Computed values

Compound & Space group & System & Theory & Result & experimental value \\
\hline
Pt5Cu & P4/mmm & - & r2SCAN & lattice parameter a 2.768 Å; lattice parameter c 11.50 Å & - \\
CePtIn & P-62m & - & PBEsol & lattice parameter a 7.489 Å; lattice parameter c 4.058 Å; density 11.38 g cm⁻³; mean nearest-neighbour distance 2.877 Å; shortest nearest-neighbor distance 2.769 Å & a = 7.653, c = 4.068 Å \\
In4P3Sb & - & (11-20)-cut slab, approximately 11 Å thick, {110} in cubic notation & PBEsol & lattice parameter a 7.384 Å; lattice constant b 14.21 Å; mean nearest-neighbour distance 2.567 Å; distance between the outermost atomic planes 9.839 Å & - \\
PtPd2Tl & P4/mmm & - & r2SCAN & lattice parameter a 4.114 Å; lattice parameter c 3.946 Å; density 15.22 g cm⁻³; mean nearest-neighbour distance 2.850 Å; average nearest-neighbor distance around Pt (CN = 12) 2.870 Å & - \\